When rhombohedral perovskite CuLaO3 is calculated with DFT (PBEsol), the V/N is 11.3 Å³/atom. As measured, CuLaO3 (R-3c) has a volume of 11.54 Å³/atom (diffraction).